Pb2SnNbO6 in P4/mmm, tetragonal by MACE-MPA-0 (machine-learned potential) → elastic constant C44 47.39 GPa
TaNb3As2P2 in Pmm2, orthorhombic, -1.2% uniaxial deformation along [001] by optB88-vdW → theoretical band gap 0.0 eV
GeMoTe3, sheet by PBE (remark: not the ground state; doubtful: a missing or small moment may come from starting with too little spin, or none) → density of states within about 0.2 eV of the Fermi level 1.131 states/eV per atom, spin polarisation near the Fermi level 13.09 %, largest spin moment on one atom 0.085 μB
MnCu3N in P4/mmm, tetragonal by PBEsol (remark: not the ground state; doubtful) → formation energy 0.1 eV/atom
14H-SiC in P3m1, trigonal by HSE06@PBE → theoretical band gap 2.7 eV; vs expt.: SiC (8-layer polytype, P63mc): band gap 2.8 eV (optical)
CoNi2Si in Fm-3m, cubic by SevenNet-l3i5 (machine-learned potential) → volume 10 Å³/atom
Ta4NbP5 in P-6m2, hexagonal by PET-MAD-S 1.6 (machine-learned potential) → formation energy -1.0 eV/atom
Pb2MgSe2Te in P-3m1, +1.6% uniaxial strain along [0001] by PBEsol (remark: doubtful: the gap is so narrow that the bands may be inverted) → hole mass (harmonic mean over directions) 0.227 m_e
Ca3Hf3Al2C2 in P-4m2, tetragonal by RPBE → volume 21 Å³/atom
GeSc2Se2Te2 in I-4m2, tetragonal, biaxial ε∥ = -1.2%, (001) plane by WC → energy relative to the unstrained cell 4.087 meV/atom, mean in-plane stress, positive in tension -2.036 GPa
CaCuP in P63/mmc, hexagonal by rev-vdW-DF2 → volume 18 Å³/atom
CrTiWN3 in P-3m1 by PET-OMat-S (machine-learned potential) (remark: without LO-TO splitting) → highest zone-center phonon frequency 575 cm-1
Li2NdIn in Fm-3m by PBEsol (remark: not the ground state; doubtful: the average over energy may be far from the value at the Fermi level itself, and can even change the other way) → density of states within about 0.2 eV of the Fermi level 4.699 states/eV per atom, mean Fermi velocity 0.356 10⁵ m/s, spin polarisation near the Fermi level 89.36 %
AgAlSeS in I212121, -3% biaxial strain in the (001) plane by HSE06 → theoretical band gap 2.7 eV
Zr4Cr3N7 in C2/m, monoclinic by PBEsol → volume 11 Å³/atom
W2CrN3 in P-6m2, hexagonal by PBE (remark: not the ground state) → resistivity times mean free path, ρλ (in the basal plane) 10.57 10⁻¹⁶ Ω m², resistivity times mean free path, ρλ (along c) 9.870 10⁻¹⁶ Ω m²
Pb4SSeTe2 in Pmm2, orthorhombic, biaxial ε∥ = -1.6%, (001) plane by PBE (remark: doubtful: the result may have an error that comes from the set-up or the analysis) → mean electron effective mass 0.13 m_e
PbGeHf2O6 in P4/mmm, tetragonal by PBE0@PBE → theoretical smallest direct gap 3.869 eV
CaIn in Pm-3m, -2% uniaxial strain along [111] by PBE → volume 29 Å³/atom
NaBiTi2O6 in P4mm by r2SCAN → shear modulus (Hill average) 34.31 GPa, Young's modulus (Hill average) 89.08 GPa, energy relative to the R3 structure 1.26 meV/atom, Poisson's ratio (Hill average) 0.298
rock salt AgCl in Fm-3m, cubic, biaxial ε∥ = -3%, (111) plane by PBE+D3(BJ) → energy relative to the unstrained cell 2.287 meV/atom, mean in-plane stress, positive in tension -0.630 GPa
TlMnHf2F11 in C2/m, monoclinic by PBE+U → lattice constant a 9.658 Å, lattice constant b 7.320 Å, lattice constant c 7.787 Å, β of the conventional cell 115.0 °
KLaRu2O6 in Amm2, orthorhombic, biaxial ε∥ = +4.5%, (001) plane by r2SCAN+rVV10 → energy relative to the unstrained cell 51.67 meV/atom, mean in-plane stress, positive in tension 14.60 GPa
elpasolite Cs2AgSbCl6, biaxial ε∥ = +2%, (110) plane by HSE06@PBE → theoretical smallest direct gap 3.239 eV
SnSi4C5 in P3m1, trigonal by MACE-MPA-0 (machine-learned potential) (remark: without LO-TO splitting) → highest zone-center phonon frequency 826 cm-1
Lu4PdGe8 in Pmm2, at 5 GPa by LDA → volume 18 Å³/atom
Hf3AlC2 in P63/mmc, hexagonal, in the Ti3AlC2 lattice by LDA → density of states within about 0.4 eV of the Fermi level 0.293 states/eV per atom
wurtzite GaP in P63mc, hexagonal by GFN1-xTB (tight binding) → volume 23 Å³/atom; vs expt.: GaP (F-43m): volume 20.24 Å³/atom (diffraction)
MgCdSn2O4 in P4mm, tetragonal by r2SCAN → mean electron effective mass 0.52 m_e
rutile HfO2 in P42/mnm, started as rutile by PBE → energy relative to the Pa-3 structure -104.6 meV/atom
Ni2CuAl3 in Pm, monoclinic by PBE → density of states within about 0.2 eV of the Fermi level 0.424 states/eV per atom
RuMoP in P-62m, hexagonal by PBE → density of states at the Fermi level 0.785 states/eV per atom